{"compound": "MgSiO3", "space_group": "P63/mmc", "measured": "MgSiO3 (Pbca): electronic permittivity 2.66 (along c, 60 K, polarised infrared reflectance)", "method": "r2SCAN meta-GGA", "electronic permittivity by r2SCAN": 3.10}
{"compound": "orthorhombic Ba₂Sr₂Ca(BO₃)₃Cl", "space_group": "C222₁", "method": "r2SCAN meta-GGA", "electronic permittivity by r2SCAN": 3.04}
{"compound": "monoclinic RbAgPdSe₂", "space_group": "P2₁/m", "method": "r2SCAN meta-GGA", "electronic permittivity by r2SCAN": 9.07}
{"compound": "hexagonal BiGaO₃", "space_group": "P6₃/mmc", "method": "r2SCAN meta-GGA", "electronic permittivity by r2SCAN": 5.40}
{"compound": "tetragonal Na₄CdOF₄", "space_group": "I4/mmm", "method": "r2SCAN meta-GGA", "electronic permittivity by r2SCAN": 2.50}
{"compound": "rhombohedral Mg₂NbN₃", "space_group": "R3c", "method": "r2SCAN meta-GGA", "electronic permittivity by r2SCAN": 8.60}
{"compound": "Bi2O3", "space_group": "P3221", "method": "r2SCAN meta-GGA", "electronic permittivity by r2SCAN": 4.21}
{"compound": "triclinic YBeSiBO₆", "space_group": "P1̄", "method": "r2SCAN meta-GGA", "electronic permittivity by r2SCAN": 3.34}
{"compound": "wurtzite MgSe", "space_group": "P6₃mc", "measured": "MgSe (rock salt, Fm-3m): electronic permittivity 5.9", "method": "r2SCAN meta-GGA", "electronic permittivity by r2SCAN": 4.24}
{"compound": "orthorhombic C₂NF₃", "space_group": "Pnma", "method": "r2SCAN meta-GGA", "electronic permittivity by r2SCAN": 1.75}
{"compound": "hexagonal BiNbO₄", "space_group": "P6₃", "method": "r2SCAN meta-GGA", "electronic permittivity by r2SCAN": 3.97}
{"compound": "BiOF", "space_group": "P213", "method": "r2SCAN meta-GGA", "electronic permittivity by r2SCAN": 4.27}
{"compound": "o'-P₂O₅", "space_group": "Pnma", "method": "r2SCAN meta-GGA", "electronic permittivity by r2SCAN": 2.58}
{"compound": "orthorhombic S", "space_group": "I222", "method": "r2SCAN meta-GGA", "electronic permittivity by r2SCAN": 4.29}
{"compound": "monoclinic Rb₁₂GaGe₄NbS₁₈", "space_group": "Cm", "method": "r2SCAN meta-GGA", "electronic permittivity by r2SCAN": 3.57}
{"compound": "clinopyroxene MgGeO₃", "space_group": "C2/c", "method": "r2SCAN meta-GGA", "electronic permittivity by r2SCAN": 3.17}
{"compound": "takedaite (Ca₃(BO₃)₂)", "method": "r2SCAN meta-GGA", "electronic permittivity by r2SCAN": 3.01}
{"compound": "rhombohedral Cs₈AuTl₃In₅Ga₃", "space_group": "R3̄", "method": "r2SCAN meta-GGA", "electronic permittivity by r2SCAN": 9.39}
{"compound": "GeO2", "space_group": "I4/m", "measured": "GeO2 (P42/mnm): electronic permittivity 4.4 (along c)", "method": "r2SCAN meta-GGA", "electronic permittivity by r2SCAN": 3.35}
{"compound": "Tl2SnS3", "space_group": "Pnma", "method": "r2SCAN meta-GGA", "electronic permittivity by r2SCAN": 8.29}
{"compound": "hexagonal LiSrP", "space_group": "P6₃/mmc", "method": "r2SCAN meta-GGA", "electronic permittivity by r2SCAN": 6.96}
{"compound": "LaF3", "space_group": "Pm-3n", "method": "r2SCAN meta-GGA", "electronic permittivity by r2SCAN": 3.03}
{"compound": "cubic AlPO₄", "space_group": "P4̄3m", "measured": "AlPO4 (P3221): electronic permittivity 2.32 (in the basal plane, optical value quoted from Weber's handbook)", "method": "r2SCAN meta-GGA", "electronic permittivity by r2SCAN": 2.96}
{"compound": "CaC2", "space_group": "C2/m", "method": "r2SCAN meta-GGA", "electronic permittivity by r2SCAN": 7.53}
{"compound": "rhombohedral LuThO₃F", "space_group": "R3̄m", "method": "r2SCAN meta-GGA", "electronic permittivity by r2SCAN": 3.90}
{"compound": "tetragonal BaBiS₂F", "space_group": "P4/nmm", "method": "r2SCAN meta-GGA", "electronic permittivity by r2SCAN": 9.81}
{"compound": "orthorhombic MgAl₂O₄", "space_group": "Cmcm", "measured": "MgAl2O4 (Fd-3m): electronic permittivity 3 (from n squared)", "method": "r2SCAN meta-GGA", "electronic permittivity by r2SCAN": 3.09}
{"compound": "monoclinic Cs₅Ge₂TeS₆", "space_group": "C2/m", "method": "r2SCAN meta-GGA", "electronic permittivity by r2SCAN": 3.38}
{"compound": "tetragonal CuMgZnInSe₄", "space_group": "I4̄", "method": "r2SCAN meta-GGA", "electronic permittivity by r2SCAN": 7.10}
{"compound": "rhombohedral NbO₂F", "space_group": "R3", "method": "r2SCAN meta-GGA", "electronic permittivity by r2SCAN": 3.23}
{"compound": "CaPbO3", "space_group": "Pnma", "method": "r2SCAN meta-GGA", "electronic permittivity by r2SCAN": 5.42}
{"compound": "tetragonal BaCl₂", "space_group": "I4₁/amd", "method": "r2SCAN meta-GGA", "electronic permittivity by r2SCAN": 2.25}